Relaxed structures from a DFT study of Pt on Cd's site in CdSe (P63mc)

They can include metastable forms and reference structures, such as a clean host or a free molecule. Learned potentials proposed many of the starting structures, and made any amorphous part.

A periodic cell (Cd23PtSe24, charge +1, net moment 3 μB), relaxed in HSE06:
48
Lattice="8.6326 0 -7.0431 -4.3163 7.476 -7.0431 4.3163 7.476 7.0431" pbc="T T T"
Se 4.293 4.978 -7.921
Se 2.145 8.733 -7.937
Se 6.468 8.704 -7.942
Cd 6.449 6.207 -7.057
Cd 6.489 13.692 -7.053
Cd 4.308 2.511 -7
Pt 8.613 2.484 -7.032
Cd -2.187 6.22 -7.002
Cd 2.144 6.236 -7.031
Cd 4.317 9.967 -7.026
Cd 8.631 9.951 -7.035
Se 8.635 2.487 -4.544
Se 4.305 2.49 -4.359
Se -2.146 6.22 -4.359
Se 2.149 6.232 -4.382
Se 6.474 6.234 -4.419
Se 0.014 9.974 -4.404
Se 4.325 9.975 -4.388
Se 8.647 9.959 -4.385
Se 6.48 13.705 -4.414
Cd 6.465 1.229 -3.537
Cd 2.127 1.256 -3.51
Cd 0.016 4.951 -3.524
Cd 4.32 5 -3.531
Cd 8.626 5.003 -3.546
Cd -2.129 8.721 -3.542
Cd 2.171 8.725 -3.514
Cd 6.484 8.722 -3.524
Cd 0.02 12.456 -3.518
Cd 4.322 12.47 -3.519
Cd 8.624 12.453 -3.524
Se 4.321 4.992 -0.884
Se 8.637 4.985 -0.9
Se 2.145 8.684 -0.869
Se 6.503 8.716 -0.877
Se 0.002 12.446 -0.873
Se 4.29 12.488 -0.871
Se 2.021 1.321 -0.804
Se 0.006 4.828 -0.819
Se 10.895 8.795 -0.821
Cd 4.316 2.521 0.004
Cd 2.18 6.207 0.04
Cd 6.478 6.23 0.015
Cd 4.318 9.967 -0.045
Se 4.322 9.969 2.608
Se 2.169 6.238 2.679
Se 6.482 6.247 2.663
Cd 2.188 8.746 3.512

A periodic cell (Cd23PtSe24, net moment 2 μB), relaxed in HSE06:
48
Lattice="8.6326 0 -7.0431 -4.3163 7.476 -7.0431 4.3163 7.476 7.0431" pbc="T T T"
Cd 4.329 4.996 -10.574
Cd 6.384 8.779 -10.617
Se 6.454 8.711 -7.955
Se 4.307 4.982 -7.922
Se 2.14 8.729 -7.899
Cd 4.415 2.485 -7.053
Cd 6.48 6.211 -7.051
Cd 2.147 6.219 -7.032
Cd 8.624 9.933 -7.029
Cd 4.316 9.979 -7.03
Se 8.54 2.603 -4.469
Se 4.321 2.509 -4.406
Se 2.114 6.221 -4.378
Se -2.135 6.251 -4.376
Se 6.447 6.268 -4.398
Se -0.038 9.963 -4.426
Se 4.302 9.975 -4.383
Se 8.662 9.961 -4.374
Se 6.49 13.732 -4.405
Cd 6.464 1.265 -3.5
Cd 4.3 5.003 -3.528
Cd 8.609 5.054 -3.49
Cd 2.125 8.723 -3.533
Cd 6.475 8.75 -3.505
Cd -0.01 12.446 -3.522
Cd 4.327 12.482 -3.542
Cd -0.012 4.952 -3.422
Se 2.085 1.2 -0.962
Se 4.282 4.97 -0.879
Se 2.143 8.668 -0.879
Se 6.534 8.72 -0.86
Se -0.002 12.427 -0.87
Se 4.314 12.448 -0.893
Se -0.04 4.777 -0.751
Se 8.665 5.016 -0.85
Se 11.014 8.839 -0.804
Cd 4.238 2.461 -0.038
Cd 2.1 6.173 0.024
Cd 6.453 6.209 -0.022
Cd 10.838 6.298 -0.014
Cd 4.323 9.94 -0.043
Cd 2.157 13.674 0.01
Pt 0.18 2.407 0.101
Se 6.463 6.204 2.622
Se 4.328 9.991 2.604
Se 2.158 6.262 2.675
Cd 6.477 8.707 3.439
Cd 2.217 8.751 3.574

A periodic cell (Cd23PtSe24, charge -1, net moment 1 μB), relaxed in HSE06 with forces of up to 0.14 eV/Å left:
48
Lattice="8.6326 0 -7.0431 -4.3163 7.476 -7.0431 4.3163 7.476 7.0431" pbc="T T T"
Cd 4.341 5.019 -10.575
Se 4.284 4.984 -7.923
Se 2.111 8.729 -7.931
Se 6.45 8.691 -7.882
Cd 4.383 2.47 -7.064
Cd 6.498 6.173 -7.054
Cd -2.149 6.28 -7.094
Cd 2.131 6.232 -7.035
Cd 4.276 9.97 -7.047
Pt 8.348 2.352 -6.758
Se 4.332 2.464 -4.401
Se 8.772 2.585 -4.352
Se -2.117 6.228 -4.413
Se 2.139 6.212 -4.375
Se 6.475 6.226 -4.386
Se 0.037 9.959 -4.414
Se 4.335 9.985 -4.391
Se 8.642 10.002 -4.433
Se 6.516 13.771 -4.43
Cd 6.585 1.334 -3.563
Cd 4.357 12.51 -3.57
Cd 4.318 4.96 -3.519
Cd 8.656 5.045 -3.452
Cd -2.103 8.705 -3.486
Cd 2.183 8.715 -3.516
Cd 6.506 8.722 -3.544
Cd 2.163 1.252 -3.398
Cd -0.019 4.95 -3.412
Se 10.845 8.785 -1.007
Se 4.269 4.941 -0.869
Se 2.138 8.645 -0.869
Se 6.498 8.71 -0.898
Se 0.003 12.452 -0.906
Se 4.306 12.451 -0.916
Se 1.909 1.297 -0.778
Se -0.109 4.718 -0.782
Se 8.639 5.019 -0.811
Cd 2.007 6.092 -0.05
Cd 4.318 9.942 -0.062
Cd 4.169 2.398 -0.039
Cd 6.418 6.219 -0.004
Cd 10.839 6.332 -0.05
Cd -0.008 9.962 -0.039
Se 2.167 6.243 2.607
Se 6.481 6.258 2.646
Se 4.384 9.989 2.579
Cd 2.214 8.758 3.4
Cd 4.321 4.983 3.487

A periodic cell (Cd23PtSe24, charge -2), relaxed in HSE06:
48
Lattice="8.6326 0 -7.0431 -4.3163 7.476 -7.0431 4.3163 7.476 7.0431" pbc="T T T"
Cd 4.352 5.027 -10.625
Se 4.246 4.933 -7.968
Se 2.127 8.701 -7.973
Se 6.465 8.723 -7.832
Cd 2.112 6.205 -7.106
Cd -2.216 6.383 -7.118
Cd -0.112 9.847 -7.09
Cd 4.273 10.04 -7.144
Cd 6.36 6.181 -6.987
Pt 8.84 3.6 -6.347
Se 2.205 6.225 -4.451
Se 6.475 13.68 -4.474
Se 4.321 2.493 -4.42
Se -2.09 6.214 -4.447
Se 6.425 6.282 -4.354
Se 0.097 9.958 -4.404
Se 4.319 9.974 -4.448
Se 8.712 9.973 -4.378
Se 8.786 2.323 -4.301
Cd 8.696 4.951 -3.91
Cd 0.066 4.887 -3.656
Cd 6.509 1.247 -3.625
Cd 4.318 4.957 -3.466
Cd 2.215 8.687 -3.452
Cd 6.506 8.787 -3.542
Cd 0.068 12.443 -3.472
Cd 4.343 12.455 -3.53
Cd 2.231 1.224 -3.369
Cd -1.984 8.662 -3.427
Cd 10.865 8.836 -3.268
Se 8.601 5.008 -1.057
Se -0.146 5.185 -1.062
Se 6.458 8.728 -0.89
Se 4.239 12.433 -0.881
Se 1.92 1.395 -0.795
Se 4.317 4.927 -0.827
Se 2.164 8.499 -0.823
Se -0.008 12.413 -0.827
Se 10.995 8.842 -0.687
Cd 10.72 6.306 -0.146
Cd 8.704 9.876 -0.059
Cd 6.497 6.211 -0.04
Cd 0.086 9.889 0
Cd 4.231 9.903 -0.035
Cd 2.043 5.799 0.24
Se 6.514 6.244 2.626
Se 4.385 9.885 2.603
Se 2.289 6.362 2.804

A periodic cell (Cd23PtSe24, charge +4), relaxed in HSE06:
48
Lattice="8.6326 0 -7.0431 -4.3163 7.476 -7.0431 4.3163 7.476 7.0431" pbc="T T T"
Cd 2.05 8.659 -10.535
Se 4.272 4.98 -7.924
Se 6.47 8.724 -7.929
Se 2.147 8.752 -7.925
Pt 8.559 2.499 -7.009
Cd 6.363 6.247 -7.046
Cd 2.138 6.254 -7.014
Cd 4.321 9.982 -6.991
Cd 8.638 9.968 -7.009
Cd 6.468 13.628 -7.017
Cd 4.207 2.567 -6.946
Se 8.629 2.429 -4.64
Se 2.139 6.247 -4.367
Se 6.464 6.225 -4.44
Se 0.013 9.991 -4.39
Se 4.312 9.984 -4.373
Se 8.614 9.964 -4.363
Se 6.457 13.711 -4.409
Se 4.283 2.512 -4.323
Se -2.18 6.221 -4.326
Cd 0.01 4.936 -3.669
Cd 4.311 5.03 -3.537
Cd 8.599 5.086 -3.507
Cd -2.046 8.689 -3.494
Cd 2.172 8.732 -3.507
Cd 6.457 8.718 -3.53
Cd 8.584 12.447 -3.52
Cd 0.027 12.457 -3.488
Cd 4.298 12.463 -3.497
Se 4.327 5.022 -0.895
Se 8.607 4.991 -0.893
Se 2.122 8.689 -0.87
Se 6.501 8.702 -0.886
Se -0.014 12.468 -0.856
Se 4.283 12.524 -0.856
Se 0.036 4.689 -0.841
Se 10.932 8.869 -0.787
Se 1.911 1.461 -0.723
Cd 4.312 9.977 -0.105
Cd 4.411 2.613 0.055
Cd 2.263 6.263 0.079
Cd 6.473 6.251 0.067
Cd 2.113 13.636 0.09
Se 4.284 9.949 2.575
Se 2.168 6.207 2.693
Se 6.47 6.257 2.705
Cd 2.149 8.734 3.417
Cd 6.402 8.747 3.468

A periodic cell (Cd23PtSe24, charge +2), relaxed in HSE06:
48
Lattice="8.6326 0 -7.0431 -4.3163 7.476 -7.0431 4.3163 7.476 7.0431" pbc="T T T"
Se 2.123 8.732 -7.95
Se 6.421 8.762 -7.995
Se 4.302 4.96 -7.914
Cd 6.543 13.625 -7.051
Cd 4.442 2.492 -7.009
Cd 2.148 6.222 -7.017
Cd 6.336 6.327 -6.994
Cd 8.63 9.896 -7.015
Cd 4.282 9.996 -7.01
Se 8.591 2.69 -4.674
Se -0.017 9.952 -4.452
Se 4.313 2.497 -4.367
Se 2.093 6.223 -4.357
Se 6.405 6.296 -4.375
Se 8.659 9.95 -4.358
Se 4.306 9.982 -4.382
Se 6.504 13.732 -4.423
Se -2.14 6.223 -4.343
Cd -2.18 8.747 -3.606
Cd 6.468 1.251 -3.549
Cd 4.274 5.011 -3.526
Cd 8.589 5.134 -3.529
Cd 2.147 8.722 -3.522
Cd 6.467 8.772 -3.477
Cd 0.024 12.419 -3.527
Cd 4.334 12.482 -3.542
Cd 8.629 12.457 -3.521
Cd -0.005 4.946 -3.396
Se 1.912 1.139 -0.868
Se 4.27 4.952 -0.881
Se 8.644 5.015 -0.9
Se 2.168 8.679 -0.869
Se 0.018 12.368 -0.885
Se 4.332 12.453 -0.899
Se 6.584 8.712 -0.84
Se 11.131 8.768 -0.818
Se -0.087 4.868 -0.61
Cd 4.368 9.948 -0.054
Pt 0.109 2.524 -0.035
Cd 4.228 2.464 -0.043
Cd 6.445 6.203 -0.014
Cd 2.201 6.238 0.09
Cd 2.158 13.537 0.056
Se 6.473 6.199 2.627
Se 4.354 10.013 2.613
Se 2.189 6.255 2.716
Cd 6.45 8.678 3.433
Cd 2.237 8.766 3.469

A periodic cell (Cd23PtSe24, charge +1, net moment 1 μB), relaxed in HSE06:
48
Lattice="8.6326 0 -7.0431 -4.3163 7.476 -7.0431 4.3163 7.476 7.0431" pbc="T T T"
Se 2.14 8.743 -7.985
Se 6.408 8.764 -7.984
Se 4.225 4.976 -7.913
Cd -0.069 9.907 -7.063
Cd 4.403 2.511 -7.002
Cd 2.094 6.253 -7.012
Cd 6.257 6.341 -6.995
Cd 8.608 9.907 -7.036
Cd 4.277 10.028 -7.031
Se 8.732 2.572 -4.7
Se 6.491 13.745 -4.454
Se 4.31 2.473 -4.354
Se 2.093 6.22 -4.354
Se 6.419 6.248 -4.369
Se 0.028 9.95 -4.425
Se 4.319 9.975 -4.392
Se 8.64 9.959 -4.385
Se -2.156 6.193 -4.33
Cd 6.546 1.288 -3.61
Cd 8.614 5.014 -3.574
Cd -2.143 8.725 -3.595
Cd 4.334 12.486 -3.556
Cd 4.27 4.985 -3.517
Cd 2.175 8.715 -3.494
Cd 6.476 8.738 -3.493
Cd 0.021 12.431 -3.535
Cd 8.598 12.458 -3.52
Cd -0.024 4.944 -3.395
Se 4.239 4.935 -0.863
Se 8.652 5.043 -0.921
Se 6.569 8.698 -0.852
Se 11.07 8.901 -0.87
Se -0.016 12.39 -0.891
Se 4.325 12.408 -0.905
Se 2.156 8.656 -0.843
Se 1.993 1.06 -0.747
Se -0.228 4.92 -0.684
Pt 0.184 2.586 -0.16
Cd 10.854 6.289 -0.058
Cd 6.43 6.188 -0.023
Cd 4.367 9.914 -0.024
Cd 2.097 6.169 0.062
Cd 2.158 13.477 0.087
Se 6.473 6.22 2.63
Se 4.372 9.99 2.638
Se 2.175 6.252 2.696
Cd 2.211 8.772 3.474
Cd 6.454 8.677 3.574

A periodic cell (Cd23PtSe24, charge +4), relaxed in DD-RSH-CAM:
48
Lattice="8.6326 0 -7.0431 -4.3163 7.476 -7.0431 4.3163 7.476 7.0431" pbc="T T T"
Cd 2.047 8.655 -10.536
Se 4.273 4.981 -7.925
Se 6.47 8.724 -7.927
Se 2.152 8.754 -7.927
Cd 6.367 6.245 -7.051
Pt 8.553 2.498 -7.009
Cd 2.139 6.255 -7.014
Cd 4.324 9.983 -6.986
Cd 8.637 9.971 -7.01
Cd 6.467 13.625 -7.019
Cd 4.2 2.572 -6.942
Se 8.633 2.425 -4.65
Se 2.138 6.248 -4.366
Se 6.466 6.223 -4.445
Se 0.014 9.991 -4.391
Se 4.312 9.985 -4.368
Se 8.612 9.961 -4.362
Se 6.455 13.711 -4.412
Se 4.281 2.513 -4.318
Se -2.184 6.221 -4.322
Cd 0.008 4.933 -3.68
Cd 4.311 5.033 -3.539
Cd 8.596 5.081 -3.509
Cd -2.041 8.687 -3.492
Cd 2.172 8.733 -3.505
Cd 6.455 8.714 -3.531
Cd 8.58 12.444 -3.521
Cd 0.029 12.457 -3.488
Cd 4.298 12.462 -3.495
Se 4.329 5.025 -0.897
Se 8.607 4.99 -0.895
Se 2.119 8.687 -0.868
Se 6.503 8.7 -0.886
Se -0.013 12.47 -0.855
Se 4.281 12.529 -0.853
Se 0.045 4.675 -0.843
Se 10.933 8.876 -0.786
Se 1.902 1.478 -0.712
Cd 4.312 9.978 -0.11
Cd 4.42 2.619 0.055
Cd 2.267 6.264 0.084
Cd 6.477 6.251 0.069
Cd 2.112 13.64 0.092
Se 4.284 9.945 2.57
Se 2.166 6.203 2.699
Se 6.471 6.257 2.708
Cd 2.148 8.733 3.411
Cd 6.4 8.746 3.467

A periodic cell (Cd23PtSe24, charge +3, net moment 1 μB), relaxed in DD-RSH-CAM:
48
Lattice="8.6326 0 -7.0431 -4.3163 7.476 -7.0431 4.3163 7.476 7.0431" pbc="T T T"
Se 6.43 8.754 -7.969
Se 4.264 4.982 -7.915
Se 2.137 8.749 -7.94
Cd 4.288 2.552 -6.964
Cd 2.126 6.251 -7.005
Cd 6.323 6.302 -7.021
Cd 8.619 9.935 -7.011
Cd 4.294 10.001 -6.995
Cd 6.499 13.626 -7.033
Se 8.609 2.583 -4.678
Se 2.112 6.244 -4.351
Se 6.423 6.271 -4.411
Se 0 9.976 -4.424
Se 4.304 9.989 -4.373
Se 8.629 9.961 -4.357
Se 6.475 13.725 -4.42
Se 4.296 2.515 -4.336
Se -2.17 6.218 -4.314
Cd -2.101 8.716 -3.554
Cd 6.405 1.213 -3.52
Cd 0.003 4.943 -3.533
Cd 4.286 5.03 -3.523
Cd 8.582 5.127 -3.526
Cd 2.159 8.733 -3.505
Cd 6.454 8.75 -3.5
Cd 0.028 12.438 -3.503
Cd 4.316 12.475 -3.512
Cd 8.591 12.451 -3.514
Se 4.293 4.986 -0.88
Se 8.62 5.009 -0.905
Se 2.131 8.683 -0.861
Se 6.534 8.706 -0.86
Se -0.004 12.422 -0.865
Se 4.3 12.49 -0.871
Se 1.904 1.264 -0.789
Se 11.026 8.848 -0.79
Se -0.059 4.783 -0.685
Cd 4.331 9.964 -0.081
Pt 0.012 2.506 -0.005
Cd 4.323 2.537 0.005
Cd 6.456 6.227 0.033
Cd 2.238 6.253 0.096
Cd 2.131 13.569 0.098
Se 4.323 9.984 2.596
Se 2.179 6.234 2.717
Se 6.469 6.228 2.672
Cd 6.43 8.712 3.447
Cd 2.191 8.76 3.426

A periodic cell (Cd23PtSe24, charge +2, net moment 2 μB), relaxed in DD-RSH-CAM:
48
Lattice="8.6326 0 -7.0431 -4.3163 7.476 -7.0431 4.3163 7.476 7.0431" pbc="T T T"
Se 4.276 4.978 -7.922
Se 2.142 8.743 -7.937
Se 6.458 8.72 -7.936
Cd 6.528 13.701 -7.055
Cd 4.333 2.528 -6.995
Pt 8.624 2.486 -7.024
Cd 2.133 6.239 -7.016
Cd 6.375 6.251 -7.022
Cd 8.637 9.941 -7.031
Cd 4.312 9.994 -7.013
Se 8.7 2.528 -4.576
Se 4.317 2.481 -4.356
Se 2.127 6.226 -4.365
Se 6.455 6.236 -4.4
Se 0.018 9.966 -4.408
Se 4.322 9.982 -4.382
Se 8.635 9.966 -4.384
Se 6.49 13.736 -4.429
Se -2.151 6.213 -4.344
Cd 6.479 1.241 -3.53
Cd 0 4.939 -3.518
Cd 4.302 4.995 -3.534
Cd 8.616 5.046 -3.525
Cd -2.098 8.704 -3.523
Cd 2.175 8.721 -3.51
Cd 6.474 8.729 -3.519
Cd 0.026 12.446 -3.525
Cd 4.327 12.481 -3.536
Cd 8.612 12.457 -3.524
Se 4.294 4.969 -0.887
Se 8.65 5.02 -0.89
Se 2.15 8.662 -0.863
Se 6.545 8.705 -0.875
Se 10.993 8.86 -0.885
Se 0.005 12.432 -0.885
Se 4.303 12.482 -0.888
Se 1.948 1.271 -0.775
Se -0.078 4.78 -0.779
Cd 4.343 9.958 -0.072
Cd 4.304 2.509 0.013
Cd 6.458 6.22 0.014
Cd 2.172 6.194 0.051
Cd 2.14 13.614 0.068
Se 4.345 9.977 2.585
Se 2.171 6.231 2.682
Se 6.479 6.243 2.658
Cd 2.196 8.76 3.417
Cd 6.439 8.719 3.517

A periodic cell (Cd23PtSe24, charge +1, net moment 3 μB), relaxed in DD-RSH-CAM:
48
Lattice="8.6326 0 -7.0431 -4.3163 7.476 -7.0431 4.3163 7.476 7.0431" pbc="T T T"
Se 4.293 4.978 -7.921
Se 2.144 8.734 -7.938
Se 6.467 8.704 -7.944
Cd 6.447 6.207 -7.056
Cd 6.49 13.691 -7.053
Cd 4.308 2.512 -6.999
Pt 8.615 2.485 -7.032
Cd -2.188 6.219 -7.001
Cd 2.144 6.237 -7.031
Cd 4.318 9.967 -7.026
Cd 8.63 9.951 -7.035
Se 8.635 2.488 -4.547
Se 4.304 2.49 -4.358
Se -2.145 6.219 -4.358
Se 2.148 6.233 -4.381
Se 6.474 6.234 -4.419
Se 0.015 9.974 -4.404
Se 4.325 9.975 -4.388
Se 8.647 9.958 -4.385
Se 6.48 13.705 -4.414
Cd 6.464 1.229 -3.538
Cd 2.126 1.257 -3.511
Cd 0.016 4.95 -3.525
Cd 4.319 5 -3.531
Cd 8.625 5.004 -3.547
Cd -2.128 8.72 -3.544
Cd 2.171 8.725 -3.514
Cd 6.484 8.722 -3.524
Cd 0.021 12.456 -3.518
Cd 4.322 12.469 -3.518
Cd 8.624 12.452 -3.525
Se 4.322 4.992 -0.884
Se 8.638 4.985 -0.902
Se 2.144 8.682 -0.868
Se 6.504 8.717 -0.876
Se 0.003 12.445 -0.873
Se 4.289 12.489 -0.871
Se 2.019 1.319 -0.803
Se 0.005 4.827 -0.817
Se 10.898 8.796 -0.82
Cd 4.316 2.521 0.004
Cd 2.181 6.206 0.041
Cd 6.479 6.23 0.015
Cd 4.317 9.967 -0.047
Se 4.323 9.968 2.606
Se 2.169 6.239 2.681
Se 6.482 6.248 2.664
Cd 2.188 8.747 3.511

A periodic cell (Cd23PtSe24, net moment 2 μB), relaxed in DD-RSH-CAM:
48
Lattice="8.6326 0 -7.0431 -4.3163 7.476 -7.0431 4.3163 7.476 7.0431" pbc="T T T"
Cd 4.33 4.997 -10.575
Cd 6.382 8.781 -10.612
Se 4.3 4.985 -7.924
Se 2.144 8.726 -7.896
Se 6.457 8.696 -7.946
Cd 4.417 2.491 -7.051
Cd 2.14 6.217 -7.029
Cd 6.479 6.196 -7.045
Cd 8.621 9.932 -7.03
Cd 4.32 9.976 -7.033
Se 4.32 2.512 -4.407
Se 8.53 2.605 -4.443
Se 2.116 6.225 -4.375
Se -2.136 6.254 -4.378
Se 6.446 6.275 -4.393
Se -0.042 9.965 -4.427
Se 4.302 9.974 -4.385
Se 8.665 9.963 -4.374
Se 6.489 13.73 -4.402
Cd 6.455 1.259 -3.497
Cd 4.298 5.005 -3.527
Cd 8.61 5.066 -3.491
Cd 2.123 8.726 -3.532
Cd 6.478 8.756 -3.505
Cd -0.01 12.446 -3.521
Cd 4.328 12.48 -3.542
Cd -0.01 4.952 -3.427
Se 2.098 1.205 -0.986
Se 4.284 4.97 -0.879
Se 8.665 5.016 -0.851
Se 2.139 8.667 -0.878
Se 6.535 8.722 -0.858
Se -0.002 12.427 -0.869
Se 4.309 12.446 -0.894
Se -0.029 4.77 -0.758
Se 11.01 8.834 -0.804
Cd 4.243 2.46 -0.041
Cd 2.104 6.171 0.025
Cd 6.453 6.209 -0.024
Cd 10.838 6.296 -0.011
Cd 4.319 9.939 -0.047
Cd 2.154 13.68 0.007
Pt 0.183 2.398 0.116
Se 6.463 6.201 2.619
Se 4.327 9.994 2.598
Se 2.161 6.267 2.678
Cd 6.474 8.709 3.416
Cd 2.223 8.756 3.573

A periodic cell (Cd23PtSe24, charge -1, net moment 1 μB), relaxed in DD-RSH-CAM with forces of up to 0.16 eV/Å left:
48
Lattice="8.6326 0 -7.0431 -4.3163 7.476 -7.0431 4.3163 7.476 7.0431" pbc="T T T"
Cd 4.341 5.019 -10.575
Se 4.282 4.984 -7.923
Se 2.111 8.728 -7.927
Se 6.451 8.691 -7.881
Cd 6.496 6.174 -7.052
Cd -2.148 6.277 -7.093
Cd 2.131 6.231 -7.033
Cd 4.277 9.97 -7.047
Pt 8.349 2.354 -6.762
Se 4.332 2.463 -4.401
Se -2.116 6.227 -4.412
Se 2.138 6.212 -4.374
Se 6.474 6.227 -4.384
Se 0.038 9.959 -4.412
Se 4.335 9.986 -4.391
Se 8.642 10.002 -4.434
Se 6.517 13.772 -4.431
Se 8.771 2.588 -4.34
Cd 6.586 1.335 -3.558
Cd 4.357 12.51 -3.571
Cd 4.317 4.959 -3.52
Cd -2.104 8.706 -3.487
Cd 2.185 8.715 -3.516
Cd 6.506 8.723 -3.545
Cd 2.163 1.252 -3.402
Cd -0.018 4.947 -3.414
Cd 8.656 5.047 -3.45
Se 10.835 8.781 -1.013
Se 4.271 4.942 -0.869
Se 2.139 8.643 -0.868
Se 6.496 8.71 -0.899
Se 0.002 12.451 -0.905
Se 4.307 12.45 -0.918
Se 1.922 1.291 -0.784
Se -0.109 4.728 -0.785
Se 8.638 5.018 -0.808
Cd 10.837 6.333 -0.052
Cd 4.318 9.942 -0.063
Cd 4.171 2.4 -0.037
Cd 2.009 6.092 -0.05
Cd 6.418 6.221 -0.003
Cd 8.696 9.945 -0.023
Cd -0.007 9.962 -0.04
Se 2.167 6.244 2.606
Se 6.481 6.258 2.647
Se 4.385 9.988 2.575
Cd 2.213 8.759 3.399
Cd 4.32 4.983 3.487

A periodic cell (Cd23PtSe24, charge -2), relaxed in DD-RSH-CAM:
48
Lattice="8.6326 0 -7.0431 -4.3163 7.476 -7.0431 4.3163 7.476 7.0431" pbc="T T T"
Cd 4.352 5.027 -10.628
Se 4.247 4.933 -7.97
Se 2.125 8.701 -7.976
Se 6.463 8.722 -7.831
Cd 2.111 6.205 -7.109
Cd -2.218 6.382 -7.116
Cd -0.113 9.845 -7.09
Cd 4.27 10.039 -7.146
Cd 6.363 6.18 -6.988
Pt 8.825 3.607 -6.346
Se 2.207 6.225 -4.454
Se 6.475 13.68 -4.475
Se 4.32 2.493 -4.42
Se -2.087 6.214 -4.446
Se 6.428 6.279 -4.351
Se 0.099 9.957 -4.405
Se 4.319 9.973 -4.45
Se 8.715 9.971 -4.376
Se 8.785 2.327 -4.307
Cd 8.696 4.944 -3.893
Cd 0.069 4.888 -3.652
Cd 6.512 1.25 -3.63
Cd 4.319 4.957 -3.463
Cd 2.216 8.685 -3.453
Cd 6.507 8.785 -3.545
Cd 0.066 12.443 -3.474
Cd 4.342 12.455 -3.531
Cd 2.228 1.224 -3.372
Cd -1.988 8.664 -3.429
Cd 10.869 8.836 -3.265
Se 8.601 5.01 -1.054
Se -0.143 5.183 -1.062
Se 6.46 8.73 -0.892
Se 4.236 12.433 -0.881
Se 1.918 1.391 -0.798
Se 4.312 4.928 -0.823
Se 2.166 8.497 -0.823
Se -0.008 12.409 -0.827
Se 11.004 8.845 -0.681
Cd 10.726 6.307 -0.147
Cd 8.709 9.878 -0.057
Cd 6.492 6.214 -0.041
Cd 0.085 9.885 0.002
Cd 4.234 9.902 -0.036
Cd 2.037 5.815 0.235
Se 6.513 6.244 2.625
Se 4.386 9.884 2.6
Se 2.285 6.362 2.806

A periodic cell (Cd23PtSe24, charge +2), relaxed in DD-RSH-CAM:
48
Lattice="8.6326 0 -7.0431 -4.3163 7.476 -7.0431 4.3163 7.476 7.0431" pbc="T T T"
Se 2.124 8.729 -7.96
Se 6.409 8.766 -8.007
Se 4.288 4.958 -7.911
Cd 4.447 2.5 -6.998
Cd 2.138 6.226 -7.01
Cd 6.298 6.346 -6.984
Cd 8.621 9.873 -7.011
Cd 4.273 10.001 -7.017
Cd 6.553 13.613 -7.05
Se 8.588 2.701 -4.713
Se -0.017 9.95 -4.464
Se 4.313 2.501 -4.36
Se 2.088 6.229 -4.352
Se 6.387 6.313 -4.366
Se 8.664 9.946 -4.352
Se 4.303 9.985 -4.387
Se 6.508 13.728 -4.425
Se -2.143 6.223 -4.329
Cd 6.464 1.245 -3.558
Cd -2.177 8.751 -3.617
Cd 4.264 5.015 -3.518
Cd 8.584 5.16 -3.549
Cd 2.146 8.726 -3.52
Cd 6.463 8.786 -3.466
Cd 0.032 12.412 -3.526
Cd 4.337 12.483 -3.545
Cd 8.629 12.451 -3.516
Cd -0.006 4.959 -3.382
Se 1.9 1.095 -0.866
Se 4.268 4.94 -0.876
Se 8.652 5.015 -0.918
Se 2.17 8.674 -0.865
Se 0.016 12.341 -0.885
Se 4.332 12.451 -0.901
Se 6.596 8.709 -0.83
Se 11.168 8.778 -0.801
Se -0.109 4.887 -0.581
Cd 4.223 2.445 -0.054
Pt 0.146 2.546 -0.061
Cd 4.374 9.947 -0.061
Cd 6.448 6.193 -0.024
Cd 2.215 6.238 0.103
Cd 2.153 13.495 0.08
Se 6.476 6.195 2.62
Se 4.362 10.034 2.609
Se 2.202 6.264 2.73
Cd 6.447 8.677 3.415
Cd 2.254 8.779 3.467

A periodic cell (Cd23PtSe24, charge +1, net moment 1 μB), relaxed in DD-RSH-CAM:
48
Lattice="8.6326 0 -7.0431 -4.3163 7.476 -7.0431 4.3163 7.476 7.0431" pbc="T T T"
Se 2.139 8.744 -7.987
Se 6.406 8.766 -7.988
Se 4.222 4.974 -7.914
Cd -0.072 9.904 -7.065
Cd 4.408 2.511 -7.001
Cd 2.094 6.254 -7.011
Cd 6.248 6.346 -6.992
Cd 8.607 9.906 -7.037
Cd 4.277 10.029 -7.032
Se 8.732 2.571 -4.716
Se 6.49 13.746 -4.455
Se 4.309 2.471 -4.352
Se 2.091 6.22 -4.352
Se 6.419 6.247 -4.367
Se 0.028 9.949 -4.427
Se 4.319 9.975 -4.392
Se 8.642 9.959 -4.384
Se -2.155 6.193 -4.327
Cd 6.55 1.29 -3.613
Cd 8.615 5.011 -3.578
Cd -2.145 8.727 -3.6
Cd 4.334 12.486 -3.557
Cd 4.269 4.984 -3.517
Cd 2.174 8.715 -3.493
Cd 6.476 8.738 -3.492
Cd 0.021 12.431 -3.536
Cd 8.597 12.457 -3.52
Cd -0.025 4.944 -3.392
Se 4.237 4.934 -0.863
Se 8.655 5.044 -0.923
Se 11.086 8.912 -0.865
Se -0.018 12.389 -0.891
Se 4.327 12.408 -0.906
Se 2.156 8.653 -0.841
Se 6.573 8.698 -0.85
Se 1.989 1.047 -0.74
Se -0.243 4.922 -0.679
Pt 0.197 2.594 -0.17
Cd 10.857 6.294 -0.058
Cd 6.43 6.187 -0.024
Cd 4.367 9.914 -0.024
Cd 2.092 6.165 0.063
Cd 2.158 13.467 0.092
Se 6.473 6.222 2.63
Se 4.374 9.991 2.639
Se 2.175 6.253 2.698
Cd 2.213 8.773 3.477
Cd 6.454 8.676 3.579
